Computed values

In the lab, Ag2GeS3 (Cmc21) shows a formation enthalpy of -198 kJ/mol (298 K, EMF).
Task: estimate the MS2 result for Ag₂GeS₃ in Cmc2₁, orthorhombic.
Answer: enthalpy of formation -0.19 eV per atom

Measurements on Mg2Sn (Fm-3m) find a formation enthalpy of -0.278 eV/atom.
Task: estimate the B3LYP result for cubic Mg₂Sn.
Answer: enthalpy of formation -0.31 eV per atom

When RbBO2 (R-3c) is measured, the formation enthalpy is -971 kJ/mol, or -2.516 eV/atom (298 K).
Task: estimate the BEEF-vdW result for RbBO₂ in R-3c, rhombohedral.
Answer: enthalpy of formation -2.30 eV per atom

As measured, HgF (I4/mmm) has a formation enthalpy of -485 kJ/mol for Hg2F2 (298 K).
Task: estimate the OFR2 result for HgF in I4/mmm, tetragonal.
Answer: enthalpy of formation -1.20 eV per atom

In experiments on NiO (Fm-3m), the formation enthalpy is -240 kJ/mol (rock salt).
Task: estimate the vdW-DF2 result for rock-salt NiO.
Answer: enthalpy of formation -0.94 eV per atom

In experiments on AgAsSe2 (phase not stated), the formation enthalpy is -54.4 kJ/mol (298 K, EMF).
Task: estimate the PBE+D3 result for AgAsSe₂ in R-3m, rhombohedral.
Answer: enthalpy of formation -0.09 eV per atom

As measured, MgTe (P63mc) has a formation enthalpy of -208 kJ/mol (powder, tabulated experimental enthalpy).
Task: estimate the BLYP result for wurtzite MgTe in P6₃mc, hexagonal.
Answer: enthalpy of formation -1.08 eV per atom

As measured, NiB (Cmcm) has a formation enthalpy of -46.4 kJ/mol (orthorhombic, 298 K).
Q: What does DFT (PBE) give for NiB in Cmcm?
A: The enthalpy of formation is -0.24 eV per atom.

Q: What does BEEF-vdW give for KSb₅S₈ in Pc, monoclinic?
A: The enthalpy of formation is -0.44 eV per atom.

Q: What does revPBE+D3 give for CsSbS₂ in P2₁/c, monoclinic?
A: The enthalpy of formation is -0.77 eV per atom.

When GeP (C2/m) is measured, the formation enthalpy is -21 kJ/mol, or -0.11 eV/atom (298.15 K).
Task: estimate the vdW-DF3-opt2 result for monoclinic GeP in C2/m, monoclinic.
Answer: enthalpy of formation -0.01 eV per atom

As measured, OsS2 (Pa-3) has a formation enthalpy of -147 kJ/mol.
Task: estimate the r2SCAN meta-GGA result for pyrite-type OsS2 in Pa-3.
Answer: enthalpy of formation -0.50 eV per atom